CaCo3V4O12 (Im-3): calculated and measured properties

Lattice constant a: calculated: r2SCAN 7.314 Å | experiment: 7.343 Å